DFT results

Calculations on Sb3AsSe3 (R3m) with PET-MAD-S 1.6 (machine-learned potential) yield a mean atomic volume of 34 Å³/atom.

With RPBE, we obtain for Au (Im-3m) a mean atomic volume of 19 Å³/atom. As measured, Au (Fm-3m) has a volume of 16.96 Å³/atom (diffraction).

With PET-MAD-S 1.6 (machine-learned potential), we obtain for InBSF4 (F-43m) a mean atomic volume of 13 Å³/atom.

Calculations on ordered Mg0.4Zn0.6S (R3m) (ε_biax = +1.5% in the (0001) plane) with DFT (PBEsol) yield a mean atomic volume of 21 Å³/atom.